Simulation summary

crystal & symmetry & case & functional & remark & result & lab value \\
\hline
D022 Al$_{3}$Nb & - & D0_22 structure & PBEsol & not checked against measurements & electron-phonon mass enhancement parameter λ 0.0770; a-axis transport EPC constant 0.0764; λ$_{tr}$,c 0.0892; logarithmically averaged phonon energy ħω_log 30.8 meV & - \\
fcc Ir & Fm-3m, no. 225 & - & PBEsol & not checked against measurements & electron-phonon mass enhancement parameter λ 0.398; transport e-ph coupling strength λ$_{tr}$ 0.443; logarithmically averaged phonon energy ħω_log 18.4 meV & electron–phonon coupling constant 0.34 (by McMillan's formula) \\
B2 IrAl & - & - & r2SCAN & not checked against measurements & electron-phonon mass enhancement parameter λ 0.0957; transport e-ph coupling strength λ$_{tr}$ 0.0638; logarithmically averaged phonon energy ħω_log 16.1 meV & - \\
B2 ScAg & Pm-3m, no. 221 & - & PBEsol & not checked against measurements & electron-phonon mass enhancement parameter λ 0.374; transport e-ph coupling strength λ$_{tr}$ 0.472; logarithmically averaged phonon energy ħω_log 9.84 meV & - \\
L12 ZrRh$_{3}$ & - & - & r2SCAN+SOC & not checked against measurements & electron-phonon mass enhancement parameter λ 0.414; transport e-ph coupling strength λ$_{tr}$ 0.411; logarithmically averaged phonon energy ħω_log 18.5 meV & - \\
hexagonal SrPd$_{5}$ & P6/mmm, no. 191 & - & r2SCAN & not checked against measurements & electron-phonon mass enhancement parameter λ 0.368; a-axis transport EPC constant 0.367; λ$_{tr}$,c 0.431; logarithmically averaged phonon energy ħω_log 10.7 meV & - \\
B1 TiC & - & - & r2SCAN & not checked against measurements & electron-phonon mass enhancement parameter λ 0.207; transport e-ph coupling strength λ$_{tr}$ 0.223; logarithmically averaged phonon energy ħω_log 49.5 meV & - \\
L12 Zr$_{3}$Al & - & - & r2SCAN & not checked against measurements & electron-phonon mass enhancement parameter λ 0.449; transport e-ph coupling strength λ$_{tr}$ 0.445; logarithmically averaged phonon energy ħω_log 16.6 meV & - \\
D022 VNi$_{3}$ & - & - & RPBE & not checked against measurements & electron-phonon mass enhancement parameter λ 0.193; a-axis transport EPC constant 0.210; λ$_{tr}$,c 0.193; logarithmically averaged phonon energy ħω_log 23.1 meV & - \\
orthorhombic ZrIr & Cmcm, no. 63 & - & PBEsol & not checked against measurements & electron-phonon mass enhancement parameter λ 0.209; a-axis transport EPC constant 0.229; λ$_{tr}$ (∥ b) 0.227; λ$_{tr}$,c 0.199; logarithmically averaged phonon energy ħω_log 11.8 meV & - \\
hcp Ca & - & - & r2SCAN & not checked against measurements & electron-phonon mass enhancement parameter λ 0.143; a-axis transport EPC constant 0.123; λ$_{tr}$,c 0.131; logarithmically averaged phonon energy ħω_log 10.5 meV & - \\
L12 NbZn$_{3}$ & - & - & PBEsol & not checked against measurements & electron-phonon mass enhancement parameter λ 0.174; transport e-ph coupling strength λ$_{tr}$ 0.206; logarithmically averaged phonon energy ħω_log 18.5 meV & - \\
Ta2Be & I4/mcm & - & r2SCAN & not checked against measurements & electron-phonon mass enhancement parameter λ 0.493; a-axis transport EPC constant 0.524; λ$_{tr}$,c 0.490; logarithmically averaged phonon energy ħω_log 15.8 meV & - \\
Au2ScAl & Fm-3m & - & r2SCAN & not checked against measurements; the phonons aren't converged; the lattice has imaginary phonons at 295 K in one or more functionals & electron-phonon mass enhancement parameter λ 1.51; transport e-ph coupling strength λ$_{tr}$ 1.55; logarithmically averaged phonon energy ħω_log 4.13 meV & electron–phonon coupling constant 0.77 (by McMillan's formula, inverted McMillan formula from Tc and the Debye temperature) \\
rhombohedral LaNi$_{2}$Si & R-3m, no. 166 & - & r2SCAN+SOC & not checked against measurements & electron-phonon mass enhancement parameter λ 0.361; a-axis transport EPC constant 0.345; λ$_{tr}$,c 0.428; logarithmically averaged phonon energy ħω_log 14.4 meV & - \\
hexagonal LiIr & P-6m2, no. 187 & - & RPBE & not checked against measurements & electron-phonon mass enhancement parameter λ 0.343; a-axis transport EPC constant 0.535; λ$_{tr}$,c 0.427; logarithmically averaged phonon energy ħω_log 13.6 meV & - \\
half-Heusler MgAuSn & - & - & PBEsol & not checked against measurements & electron-phonon mass enhancement parameter λ 0.298; transport e-ph coupling strength λ$_{tr}$ 0.278; logarithmically averaged phonon energy ħω_log 11.7 meV & - \\
4H-Ag & - & - & r2SCAN & not checked against measurements & electron-phonon mass enhancement parameter λ 0.149; a-axis transport EPC constant 0.140; λ$_{tr}$,c 0.137; logarithmically averaged phonon energy ħω_log 11.9 meV & Ag (Fm-3m): electron–phonon coupling constant 0.11 (tunnelling) \\
tetragonal Nb$_{3}$Be$_{2}$ & P4/mbm, no. 127 & - & PBEsol & not checked against measurements & electron-phonon mass enhancement parameter λ 0.723; a-axis transport EPC constant 0.736; λ$_{tr}$,c 0.749; logarithmically averaged phonon energy ħω_log 19.1 meV & - \\
cubic RhZn & Pm-3m, no. 221 & - & RPBE & not checked against measurements & electron-phonon mass enhancement parameter λ 0.217; transport e-ph coupling strength λ$_{tr}$ 0.225; logarithmically averaged phonon energy ħω_log 12.8 meV & - \\
C54-TiSi$_{2}$ & - & a < b < c & RPBE & not checked against measurements & electron-phonon mass enhancement parameter λ 0.295; a-axis transport EPC constant 0.299; λ$_{tr}$ (∥ b) 0.325; λ$_{tr}$,c 0.294; logarithmically averaged phonon energy ħω_log 29.2 meV & - \\
B11 TiCu & - & - & RPBE & not checked against measurements & electron-phonon mass enhancement parameter λ 0.290; a-axis transport EPC constant 0.296; λ$_{tr}$,c 0.294; logarithmically averaged phonon energy ħω_log 18.7 meV & - \\
AlB2-type MgB$_{2}$ & - & - & PBEsol & not checked against measurements; the phonons aren't converged & electron-phonon mass enhancement parameter λ 0.595; a-axis transport EPC constant 0.546; λ$_{tr}$,c 0.397; logarithmically averaged phonon energy ħω_log 61.5 meV & electron–phonon coupling constant 0.9 (by McMillan's formula, from measured Tc and average phonon energy, mu* = 0.1 assumed) \\
cubic Li$_{2}$PtIn & F-43m, no. 216 & - & r2SCAN & not checked against measurements & electron-phonon mass enhancement parameter λ 0.410; transport e-ph coupling strength λ$_{tr}$ 0.412; logarithmically averaged phonon energy ħω_log 10.2 meV & - \\